DFT results

r²SCAN run on EuCu5 (space group P6/mmm) finished: μ_0M = 0.93 T, P(E_F) = 22 % [measured: saturation moment per atom 1.167 μB (single crystal, 2 K, saturation magnetisation)]